Computed values

1. K$_2$Pa$_2$NpSe$_6$ [C2/m]: HSE06 calculated E$_{gap}$ 0.33 eV
2. brownmillerite-type Sr$_2$Fe$_2$O$_5$ [Ima2]: HSE06 calculated E$_{gap}$ 3.26 eV [experiment: Sr2Fe2O5 (Ima2): band gap 2.0 eV (film, optical transmission edge)]
3. ZnNiP$_2$O$_7$ [P$\bar{1}$]: HSE06 calculated E$_{gap}$ 5.08 eV
4. C$_{11}$H$_{10}$N$_2$O$_5$ [P$\bar{1}$]: HSE06 calculated E$_{gap}$ 3.55 eV
5. TaNS [R$\bar{3}$m]: HSE06 calculated E$_{gap}$ 1.53 eV
6. AgMn$_3$(BO$_3$)$_4$ [R32]: r²SCAN+U calculated E$_{gap}$ 0.00 eV
7. Li3Ce2ZrSe6 [C2/m]: HSE06 calculated E$_{gap}$ 0.46 eV
8. Hg3Se2F2 [I213]: HSE06 calculated E$_{gap}$ 2.63 eV
9. Sr$_2$CuPtO$_6$ [I4/m]: HSE06 calculated E$_{gap}$ 0.00 eV
10. AmMgH$_4$ [Cmc2$_1$]: HSE06 calculated E$_{gap}$ 0.20 eV
11. Cs$_2$U$_3$(HPO$_3$)$_4$(PO$_4$)$_2$ [C2/m]: HSE06 calculated E$_{gap}$ 3.38 eV
12. Sr$_9$Cu$_2$Zn$_4$O$_{14}$ [C2/m]: HSE06 calculated E$_{gap}$ 3.63 eV
13. C$_6$H$_4$BaN$_2$O$_5$ [P$\bar{1}$]: HSE06 calculated E$_{gap}$ 4.45 eV
14. Ba4VN4 [P-1]: HSE06 calculated E$_{gap}$ 0.37 eV
15. Fe(BF4)2 [C2/m]: GW (G0W0 from r²SCAN) calculated E$_{gap}$ 6.89 eV
16. MgRh2SnO6 [R3]: HSE06 calculated E$_{gap}$ 3.05 eV